compound & space group & case & method & calculated E_gap [eV] & experiment \\
\hline
(11-20) ordered Ta0.5Nb0.5C surface & P-6m2, hexagonal & thickness t = 7.6 Å & PBE & 0.00 & - \\
(11-20) In4AlP3As2 surface & R3m, rhombohedral & thickness t = 4.2 Å & HSE06 & 2.47 & - \\
TaSTe & R3m, rhombohedral & two-dimensional (2D) nanosheet, 4 monolayers & rVV10 & 0.00 & - \\
CuInTe2 & I-42d & (110) surface, 8.7 Å film & PBEsol & 0.76 & bulk CuInTe2 (I-42d): band gap 1.06 eV \\
(11-20) ordered Ga0.5Al0.5N surface & P3m1, trigonal & thickness t = 4.7 Å & HSE06@PBE & 2.85 & - \\
zinc-blende GaAs & F-43m & (110) surface, 22.0 Å film & revPBE & 0.82 & bulk GaAs (zincblende, F-43m): band gap 1.4 eV \\
(0 0 1) ordered Ge0.5Si0.5O2 surface & P2_1/c, monoclinic & thickness t = 9.4 Å & PBEsol & 2.59 & - \\
Mg2CdZn3O6 & R3, rhombohedral & - & PBEsol & 1.19 & - \\
ZnSiN2 & R3m, rhombohedral & - & HSE06@PBE & 2.07 & - \\
Cu2SnS3 & Cc & (010) surface, 17.2 Å film & PBE & 0.19 & - \\
(1 1 0) marcasite-type RuP2 surface & - & thickness t = 7.7 Å & r2SCAN+rVV10 & 0.00 & bulk RuP2 (Pnnm): optical gap 1.0 eV (ceramic, 298 K, approximate, sintered, diffuse reflectance) \\
CuAu-I ordered InGaAs2 & P-4m2 & - & PBE & 0.00 & Ga0.5In0.5As (alloy): band gap 0.8 eV (polycrystal, 100 K, direct, n = 5e16 to 2.5e18 cm-3, photoconductivity) \\
Co2GeSi & P21 & (001) surface, 9.0 Å film & PBE & 0.00 & - \\
(0 1 0) ordered In0.5Ga0.5N surface & Pmc2_1, orthorhombic & thickness t = 5.9 Å & HSE06@PBE & 1.73 & In0.5Ga0.5N (alloy, wurtzite, P63mc): band gap 1.75 eV (film, 295 K, optical absorption) \\
MoTa3O8 & Cm, monoclinic & - & HSE06 & 0.00 & - \\
ordered In0.75Ga0.25Se & Pm, monoclinic & - & PBE+D3(BJ) & 0.29 & - \\